Simulation summary

GW (G₀W₀@PBE) predicts that ordered GeS0.25Se0.75 in #6 has a theoretical band gap of 1.05 eV. When GeS0.25Se0.75 (alloy, Pnma) is measured, the band gap is 1.27 eV (nanostructure, diffuse reflectance).
HSE06+D3(BJ) gives a sheet of InGaSSe (two layers, parallel, Se over S) a theoretical band gap of 2.23 eV.
DFT (PBE) predicts that ordered ZnSe0.25S0.25Te0.5 in #156 (1 + 1 superlattice) has a theoretical band gap of 0.37 eV.
r2SCAN+rVV10 gives an isolated sheet of ordered GaTe0.5Se0.5 (two layers, turned 180°, Te over a hollow) a theoretical band gap of 1.24 eV.
GW (G₀W₀@PBE) gives ordered Al0.5Ga0.5P0.75As0.25 in #38 (1 + 1 superlattice) (remark: doubtful: the step to a band edge, which was taken from another method's bands, may not hold here) a theoretical band gap of 2.04 eV.
PBE+D3(BJ) gives an isolated sheet of ordered In0.5Ga0.5Se0.5Te0.5 a theoretical band gap of 1.70 eV.
r2SCAN+rVV10 predicts that zinc-blende GaAs in F-43m has a theoretical band gap of 1.01 eV. Experimentally, it has a band gap of 1.4 eV (300 K).
HSE06@PBE predicts that a sheet of Bi2Se2Te (two layers, parallel, Se over Bi) has a theoretical band gap of 1.31 eV.